DFT results

[r2SCAN] ordered Cd0.75Zn0.25S [#215]: lowest q = 0 optical phonon frequency ν_opt (minus sign if imaginary) = 54.47 cm^-1, average high-frequency dielectric constant = 5.516
[PBEsol] As1 K1 Sn1 [#194], at the lattice parameters of KZnAs: average nearest-neighbor distance = 2.787 Å, average of the 3 shortest interatomic distances from the Sn site = 2.423 Å
[HSE06@PBE] SnGeSeTe [R3m], +3% uniaxial strain along [0001]: calculated direct gap E_g,dir = 0.738 eV
[PBE] Cr1 O6 W1 [#123] (remark: without LO-TO splitting): highest Γ-point phonon frequency = 836 cm^-1
[PBE] Ba2Ti2Fe2As4O [I4/mmm], +3.6% biaxial strain in the (001) plane (remark: doubtful): ε_⊥ (normal to the (001) plane) = -3.701 %
[HSE06@PBE] W2MoO9 [Cmmm]: calculated electronic band gap = 1.86 eV
[PBE] Mg2 S3 Sn1 [#71]: volume per atom = 20.5 Å³ per atom
[PBE] Ga1 La2 O6 Sc1 [#123]: CBM effective mass = 0.71 mₑ
[PET-MAD-S 1.6 (machine-learned potential)] alpha-CTa2: second-order elastic constant C44 = 101.6 GPa, ν (Hill average) = 0.284, longitudinal acoustic velocity (polycrystalline average) = 5.248 km s⁻¹, transverse wave speed c_T in a polycrystalline solid = 2.880 km s⁻¹, Debye temperature (elastic) = 398.3 K
[PBEsol] N3 Ti1 V1 Zr1 [#156], +1.5% [11-20]/[0001] shear strain: average nearest-neighbor distance = 2.105 Å, minimum first-shell coordination distance d_min of V = 2.066 Å, distance from vanadium to the furthest atom in its first coordination sphere = 2.109 Å
[PBE] Bi1 Cu1 Li1 Rh1 [#216]: volume per atom = 16.6 Å³ per atom
[PBE] Fe3 Ge4 Si1 Y2 [#15]: total magnetic moment per atom = 0.00 μ_B/atom
[r²SCANh] ordered Ba0.5Sr0.5TiO3 [#160]: calculated direct gap E_g,dir = 3.349 eV; vs lab value: Ba0.5Sr0.5TiO3 (alloy, Pm-3m): smallest direct gap = 3.96 eV (film, optical transmittance)
[SevenNet-0 (machine-learned potential)] Fe1 Ga1 Mo1 [#107], uniaxially strained by +1.2% along [001] (remark: doubtful: it relaxed to a cell whose proportions differ from the given one's by over 8%): E_strain = 0.440 meV/atom, uniaxial stress (tension positive) = 0.862 GPa
[SevenNet-l3i5 (machine-learned potential)] Ga1 In2 N4 Y1 [#6], uniaxially strained by -1% along [001]: volume per atom = 15.4 Å³ per atom
[BLYP] H1 Si3, two-dimensional structure, in-plane strain: -2%, biaxial: E_strain = 9.091 meV/atom, average in-plane stress (tensile positive) = -4.327 N/m
[PBE] gamma'-MoC: density of electronic states g(E) within roughly 0.2 eV on either side of the Fermi level = 0.348 states/eV per atom
[EAM (force field)] Cu: longitudinal acoustic velocity (polycrystalline average) = 4.752 km s⁻¹, transverse wave speed c_T in a polycrystalline solid = 2.317 km s⁻¹, Debye temperature (elastic) = 340.2 K; vs lab value: longitudinal speed of sound = 4.76 km/s (polycrystal, 295 K), transverse speed of sound = 2.26 km/s (polycrystal, 293 K), Debye temperature = 315 K (3-layer polytype, calorimetric, Debye curve fitted where Cm = half of 3R)
[PBE+rVV10L] C2 Cs2 Pd1 [#164], under an applied pressure of 2 GPa: lowest q = 0 optical phonon frequency ν_opt (minus sign if imaginary) = 30.06 cm^-1
[HSE06@PBE] cubic perovskite CsPbBr3, +1.8% [001]/[110] shear strain: calculated direct gap E_g,dir = 1.949 eV
[r2SCAN] Co2 Zr1 [#227]: K_0 = 203 GPa; vs lab value: bulk modulus = 153 GPa
[r2SCAN] Sb4 Si2 Sr3 [#15]: formation energy = -0.75 eV per atom
[PW91] Co6 Ge6 Zr1 [#191], +2.25% [0001]/[1-100] shear strain: density of electronic states g(E) within roughly 0.4 eV on either side of the Fermi level = 0.758 states/eV per atom
[r2SCAN] ordered Mg0.5Zn0.5S0.5Se0.5 [#156], under an applied pressure of 1.5 GPa: CBM effective mass = 0.21 mₑ
[r2SCAN] In4O4SeS [P-6m2], +0.5% biaxial strain in the (0001) plane: ε_⊥ (normal to the (0001) plane) = -0.468 %
[GFN1-xTB (tight binding)] ordered AlP0.375As0.625 [#6], uniaxially strained by -1.2% along [001]: volume per atom = 21.4 Å³ per atom
[PBE] olivine LiFePO4, (100) biaxial strain, ε_∥ = +1.6%, ε_⊥ = 0 (remark: not the ground state): total magnetic moment per atom = 0.57 μ_B/atom; vs lab value: unstrained LiFePO4 (orthorhombic olivine, Pnma): saturation moment per atom = 0.6286 μB (single crystal, in a saturating field, 5 K, pulsed-field magnetization)
[PBE] ordered Hf0.75Zr0.25O2 [#121], -2.4% (100) biaxial strain: c-axis length = 10.23 Å, density = 9.607 g/cm^3, average nearest-neighbor distance = 2.065 Å, minimum first-shell coordination distance d_min of O = 2.062 Å, distance from oxygen to the furthest atom in its first coordination sphere = 2.078 Å, ε_⊥ (normal to the (100) plane) = 0.949 %
[PBE] Nb1 O4 W1 [#14]: density of electronic states g(E) within roughly 0.4 eV on either side of the Fermi level = 0.441 states/eV per atom
[PET-OMAD-S (machine-learned potential)] Li2 Pt1 Sb1 [#216]: volume per atom = 15.5 Å³ per atom
[HSE06@PBE] Br6 Sn1 Zn1, two-dimensional structure: calculated electronic band gap = 3.22 eV
[LDA] O4 P1 V1 [#65] (remark: not the ground state): density of electronic states g(E) within roughly 0.2 eV on either side of the Fermi level = 0.376 states/eV per atom, near-E_F spin polarization = 80.26 %, maximum local spin moment = 1.119 μ_B; vs lab value: O4 P1 V1 (Cmcm): ordered moment = 0.8 μB (for V, at 2 K, by neutron diffraction, on a powder)